r2SCAN meta-GGA predicts that the (11-20) surface of Ga2AsSb (P3m1) (4.2 Å film) has a calculated minimum direct band gap of 1.767 eV. When bulk GaAs0.5Sb0.5 (alloy, F-43m) is measured, the band gap is 0.81 eV.
DFT (PBEsol) predicts that the (001) surface plane of sanmartinite (zinc tungstate) (5.0 Å thick layer) has a calculated minimum direct band gap of 3.578 eV.
r2SCAN meta-GGA predicts that the (010) surface plane of monoclinic ordered InP0.6As0.4 (Cm) (8.6 Å thick layer) has a calculated minimum direct band gap of 1.343 eV. Experiment gives InP0.6As0.4 (alloy, F-43m) a band gap of 0.93 eV (film, 4 K, photoluminescence).
HSE06 hybrid DFT predicts that tetragonal Pb1 Sn1 Te2 (P4/mmm) has a calculated minimum direct band gap of 0.311 eV.
HSE06@PBE gives CsTlI2 (P-3m1) a calculated minimum direct band gap of 3.724 eV.
r2SCAN meta-GGA predicts that the (100) surface plane of orthorhombic Ge1 Sc2 Se1 Te3 (Imm2) (11.6 Å thick layer) has a calculated minimum direct band gap of 0.944 eV.
HSE06 hybrid DFT gives alpha-GeTe (R3m) a calculated minimum direct band gap of 0.749 eV.
DFT (PBE) predicts that the (11-20) surface plane of ilmenite-type zinc metatitanate (R-3) (7.6 Å thick layer) has a calculated minimum direct band gap of 2.997 eV. Measurements on bulk ZnTiO3 (R-3) find a band gap of 3.06 eV.
rev-vdW-DF2 predicts that orthorhombic ordered GeS0.25Se0.75 (Pmc21) has a calculated minimum direct band gap of 0.970 eV.
HSE06 hybrid DFT predicts that the (010) surface plane of monoclinic Al1 Ga3 N3 P1 (Cm) (5.0 Å thick layer) has a calculated minimum direct band gap of 2.377 eV.
DFT (PBE) gives the (11-20) surface of NaYS2 (R-3m) (3.9 Å film) a calculated minimum direct band gap of 3.123 eV.
PBE+D3(BJ) predicts that the (11-20) surface plane of rhombohedral Cl1 F3 Sr2 (R3m) (6.3 Å thick layer) has a calculated minimum direct band gap of 4.732 eV.